Computed values

Formula, Symmetry, Functional, Eg (QSGW with vertex corrections) [eV], Eg^dir (QSGW + vertex) [eV], expt.
monoclinic LaSb3Se6, "P2_1/m, no. 11", QSGW with the vertex, 1.23, 1.33, -
tellurobismuthite (bismuth telluride), -, QSGW with the vertex, 0.76, 0.76, "band gap 0.14 eV (rhombohedral, ceramic, 300 K, FTIR optical absorption), smallest direct gap 0.18 eV"
marcasite-type RuAs2, Pnnm, QSGW with the vertex, 0.80, 1.19, "band gap 0.69 eV (powder, temperature-dependent resistivity)"
tetragonal AgGeInSe4, "I-4, no. 82", QSGW with the vertex, 2.18, 2.18, AgGeInSe4 (tetragonal): band gap 1.58 eV
tetragonal BeTe2Zn, "P-4m2, no. 115", QSGW with the vertex, 3.11, 3.34, -
Bi2Mg4O9, P-3c1, QSGW with the vertex, 4.41, 4.41, -
monoclinic HgMg2Te3, "Cc, no. 9", QSGW with the vertex, 2.59, 2.59, -
rhombohedral InMg2O6Ta, "R3, no. 146", QSGW with the vertex, 7.02, 7.12, -
In3AlO6, R-3, QSGW with the vertex, 4.89, 5.04, -
orthorhombic InS3Sb, "Pnma, no. 62", QSGW with the vertex, 2.44, 2.59, -
trigonal Al2O6W, "P-31m, no. 162", QSGW with the vertex, 4.94, 5.35, -
orthorhombic Cd2S3Zn, "Imm2, no. 44", QSGW with the vertex, 2.88, 2.88, -
tetragonal Au2O4Sr, "I4_1/a, no. 88", QSGW with the vertex, 3.79, 3.83, -
MgHg3S4, P-43m, QSGW with the vertex, 1.71, 1.71, -
chalcopyrite silver aluminum sulfide, -, QSGW with the vertex, 3.71, 3.71, band gap 3.13 eV (chalcopyrite)
luzonite Ga3AlAs4, P-43m, QSGW with the vertex, 1.86, 1.86, "Ga0.75Al0.25As (alloy, F-43m): band gap 1.81 eV (film, 300 K, direct, reflectivity)"
monoclinic As4Ga2Sr3, "C2/c, no. 15", QSGW with the vertex, 1.76, 1.86, -
cubic Be3Te4Zn, "P-43m, no. 215", QSGW with the vertex, 3.30, 3.30, -
monoclinic HgSe2Te, "C2/m, no. 12", QSGW with the vertex, 0.95, 1.13, -
monoclinic AsMg2P3Si2, "C2, no. 5", QSGW with the vertex, 2.24, 2.24, -
tetragonal Ag2BeSnTe4, "I-4, no. 82", QSGW with the vertex, 1.36, 1.43, -
monoclinic HgMg2Se3, "Cc, no. 9", QSGW with the vertex, 2.89, 2.89, -
Mg2Zn2Te3Se, C2, QSGW with the vertex, 3.27, 3.27, -
Ag2Ga2Se3S, C2, QSGW with the vertex, 2.11, 2.11, -